Ta₄NbMo₅ (1 1 0) (space group P4/mmm), slab thickness = 9.0 Å by HSEsol → work function 4.77 eV
digallium pentatelluride (Ga₂Te₅) (space group C2/m) by r2SCAN+D3(BJ) → conduction-band effective mass 0.42 mₑ
Ag3Ni3TeO8 (space group C2/m), neutral Ag vacancy (site 2 of 2), 30-atom cell, from the pure elements by HSE06 (remark: doubtful: it includes the strain energy of another functional's geometry) → formation energy 0.28 eV
InAlN₂ (0 1 0) (space group Pna2₁), slab thickness = 10.0 Å by HSE06 → E_surf 1.88 J/m2
FePbO₃ (space group R3̄) by TASK → density of states N(E) averaged over approximately EF ± 0.2 eV 0.211 states/eV per atom, spin polarization around the Fermi energy 100 %, largest single-site spin moment (m_max) 3.608 Bohr magnetons [measured: FePbO3 (charge-ordered orthorhombic perovskite superstructure, Cmcm): ordered moment = 3.8 μB (for Fe, 2 K, neutron powder diffraction)]
MgNb₂Ir₃ (space group P4/mmm) by v2-sregTM → density of states N(E) averaged over approximately EF ± 0.4 eV 0.734 states/eV per atom
SrAsP₂ (space group Cm) by HSE06 (remark: doubtful: it includes the strain energy of another functional's geometry) → E_f -0.69 eV atom⁻¹
Pt3In2 (space group P63/mmc), Al substituting for In (site 1 of 3), 1 in 16 by HSE06 → energy of substitution -0.84 eV
Mo₂S₂SeTe (space group C2/m), freestanding sheet, 3 monolayers by rVV10 → hole effective mass (harmonic mean over directions) 0.975 mₑ
AgPbSeF (space group P4/nmm), neutral Se-site vacancy, vs. pure elements, 32 atoms/cell by r²SCAN → formation energy 2.11 eV
rhombohedral nickel subselenide (0001), slab thickness = 4.7 Å by PBEsol → density of states N(E) averaged over approximately EF ± 0.2 eV 1.401 states/eV per atom
Fe₂Te (space group P3̄m1) by r2SCAN+D3(BJ) → lattice constant a 4.188 angstrom, unit cell dimension c 7.507 angstrom
MgY₈S₄ (1 0 1) (space group I4/m), slab thickness = 11.0 Å by r²SCAN → work function 3.05 eV
Pd4Al (space group P213) by r²SCAN → average volume per atom 14.7 A^3/atom
TiNbCo₄Ag₂ (space group P4̄m2), Ta-for-Nb substitution, substitution level 1/4 by r²SCAN (remark: doubtful) → density of states N(E) averaged over approximately EF ± 0.4 eV 0.641 states/eV per atom, spin polarization around the Fermi energy -23.55 %, total spin moment ms of the cell 3.47 Bohr magnetons, largest single-site spin moment (m_max) 1.278 Bohr magnetons
MgCdZnTe3 (space group Cm), (010) surface, 4.5 Å film by HISS+SOC → ionization energy 6.24 eV
HfTi₄S₁₀ (space group P3̄m1), neutral S-site vacancy (site 5 of 5), vs. pure elements, 45 atoms/cell by r2SCAN+D3(BJ) → formation energy 4.07 eV
Na₃Ba₃SbBi₂ (space group P31m), neutral O interstitial, vs. pure elements, 27 atoms/cell by r²SCAN → formation energy -2.43 eV
Na2InRhO4 (space group P2/m), Ca substituting for Na (site 1 of 2), 1 in 8 by r2SCAN+rVV10 → total spin moment ms of the cell 1 Bohr magnetons, largest single-site spin moment (m_max) 0.739 Bohr magnetons
AuIn3 (space group Pmmn), (100) surface, 10.4 Å film by r²SCAN → average nearest-neighbor distance ⟨dNN⟩ 2.825 angstrom, distance between the top and bottom atomic planes of the slab 8.523 angstrom, smallest interatomic separation 2.742 angstrom
CuVO₃ (0 1 0) (space group Cm), slab thickness = 9.4 Å by LDA → ionization energy 5.28 eV
magnesium aluminium oxide (MgAl₂O₄) (space group Cmcm), Cd-for-Al substitution, substitution level 1/20 by optB88-vdW → total spin moment ms of the cell 1 Bohr magnetons, largest single-site spin moment (m_max) 0.258 Bohr magnetons
NbPt3 (space group I4/mmm), Pd substituting for Pt (site 1 of 2), 16.7% Pd by r2SCAN+SOC → density of states N(E) averaged over approximately EF ± 0.4 eV 0.492 states/eV per atom
LaAuGaAl₂, (100) thin film, ~9 Å thick ({100} of the parent tetragonal lattice) by PBEsol → work function 4.07 eV